Within GGA-PBEsol, the (010) surface of Ni2GaGe2 [Pmmn] (8.2 Å film) is found to have a density of states within about 0.2 eV of the Fermi energy of 0.397 states/eV per atom. Within DFT-LDA, the (010) surface of Ti2NbMo3 [Amm2] (6.5 Å film) is found to have a computed bandgap energy of 0.00 eV. Within r²SCAN, an antimony substitutional on cadmium (SbCd) (site 1 of 2) in CdHgSSe [Pm] (1 in 8) is found to have a length of lattice vector a of 6.890 Å, a cell length b of 4.278 Å, a c lattice constant of 7.606 Å, an average nearest-neighbor distance at the 4-coordinate dopant site of 2.725 Å and a ΔV/V (per-atom volumes) of 2.192 %. Within GGA-PBEsol, rock salt ZrN is found to have a density of states within about 0.4 eV of the Fermi energy of 0.314 states/eV per atom. Within PET-MAD-S 1.6+D3(BJ) (machine-learned potential), YNbIr2Sb2 [Pmn21] is found to have an enthalpy of formation of -0.84 eV/atom. Mg2CdSe2Te (100) [Cmc2_1] (6.5 Å film) was studied in HSE, where its computed minimum direct band gap equals 3.259 eV. Within PET-OMat-S (machine-learned potential), TaNb2W5 [Cmcm] is found to have a volume per atom of 16.8 Å^3/atom. Pt substituting for Ru in RuNi7 [Fm-3m] (1 in 4) was studied in GGA-PBEsol, where its density of states within about 0.4 eV of the Fermi energy equals 1.618 states/eV per atom, its degree of spin polarisation around EF equals -35.76 %, its net spin magnetic moment per cell equals 15.1 Bohr magnetons and its maximum spin magnetic moment on a single atom equals 0.801 Bohr magnetons. Sn2Pb19S15Se6 [P1] (close pair) was studied in BEEF-vdW (remark: doubtful: it includes the strain energy of another functional's geometry), where its pair interaction energy (negative = attractive) equals -0.057 eV. Within HSE, RuPt2Ni2Al5 (110) [P4mm] (4.2 Å film) is found to have a computed bandgap energy of 0.00 eV. Within MS0, a cadmium substitutional on indium (CdIn) in HfPdAgIn [F-43m] (1 in 8) is found to have a density of states within about 0.4 eV of the Fermi energy of 0.411 states/eV per atom. Sr2IrCu3Ga4 [P-4m2] was studied in N12, where its density of states within about 0.4 eV of the Fermi energy equals 0.503 states/eV per atom. Within HSE06+D3(BJ), a nanosheet of Ni2TeSe3 [R-3m] (2 layers) is found to have a WF of 4.84 eV. Fe4GaAl5 (110) [P4/mmm] (6.2 Å film) was studied in GGA-PBEsol, where its WF equals 4.58 eV. Within HISS+SOC, TaNiP (010) [Pnma] (5.3 Å film) is found to have a computed bandgap energy of 0.00 eV. The neutral copper vacancy (VCu) in BaYCuNiO5 [P4mm] (36-atom cell, from the pure elements) was studied in GGA-PBEsol (remark: doubtful), where its formation energy E_f equals 1.65 eV. CaLa2Pt2PdSn3 (010) [Amm2] (13.1 Å film) was studied in HISS, where its computed bandgap energy equals 0.00 eV. MgSc3Fe2 (101) [P4/mmm] (11.9 Å film) was studied in DFT-LDA (remark: doubtful: it includes the strain energy of another functional's geometry), where its surface formation energy equals 2.25 J/m². Within r²SCAN, ZrRhPdAu [Pmmm] is found to have a length of lattice vector a of 3.832 Å, a cell length b of 4.013 Å and a c lattice constant of 4.235 Å. Within MACE-MPA-0 (machine-learned potential), CaCu2O2 [I41/amd] is found to have an enthalpy of formation of -1.51 eV/atom. Within GGA-PBEsol, Lu4Al3GaC4 [Cm] is found to have an enthalpy of formation of -0.47 eV/atom. Measurements on Sb2SeTe2 (R-3m) find a band gap of 0.34 eV (296 K, optical transmission). Within HSE12, Sb2SeTe2 [P2/m] is found to have a computed minimum direct band gap of 0.615 eV. A (110) film of Mg4ZnGa (about 12 Å thick, with Al for the outermost Ga) was studied in GGA-PBEsol, where its average nearest-neighbor distance equals 2.843 Å, its thickness t measured between outermost atomic centres equals 9.256 Å and its dNN between a substituted site and the rest of the film equals 2.893 Å. Within HSE03, TiNb2Si3Ge3 [C2] is found to have a computed bandgap energy of 0.00 eV. Within HSE, Sr2TiPtO6 (100) [I4/m] (5.5 Å film) is found to have an average nearest-neighbor distance of 1.962 Å, a distance between the top and bottom atomic planes of the slab of 5.003 Å and a shortest interatomic contact of 1.727 Å. Within GGA-PBEsol, a neutral selenium antisite on the nickel site (SeNi) (6-fold site) in PdNi5Se8 [I-4m2] (28-atom cell, from the pure elements) is found to have a formation energy E_f of 2.08 eV. Within r2SCAN+SOC, a neutral copper antisite on the zirconium site (CuZr) in Zr4CuGa [I422] (24-atom cell, from the pure elements) (remark: doubtful: it includes the strain energy of another functional's geometry) is found to have a formation energy E_f of 1.40 eV. Zr3SnN (100) [Cmcm] (3.4 Å film) was studied in vdW-DF2, where its WF equals 3.83 eV. Experiment gives Fe2B (I4/mcm) an ordered moment of 1.9 μB (tetragonal CuAl2-type, for Fe). Within GGA-PBEsol, tetragonal Fe2B [I4/mcm] is found to have a density of states within about 0.4 eV of the Fermi energy of 0.875 states/eV per atom, a degree of spin polarisation around EF of -4.66 % and a maximum spin magnetic moment on a single atom of 1.691 Bohr magnetons. Within GGA-PBEsol, the (100) surface of Hf2BN [Cmcm] (8.3 Å film) (remark: doubtful) is found to have a density of states within about 0.2 eV of the Fermi energy of 0.486 states/eV per atom. Within r2SCAN+SOC, TiPtSi [P6_3mc] is found to have a density of states within about 0.4 eV of the Fermi energy of 0.394 states/eV per atom. Within r2SCAN+D3(BJ), a neutral fluorine interstitial (F(i)) in SrRuIrO6 [P312] (27-atom cell) (remark: doubtful) is found to have a net spin magnetic moment per cell of 2.001 Bohr magnetons and a maximum spin magnetic moment on a single atom of 1.346 Bohr magnetons.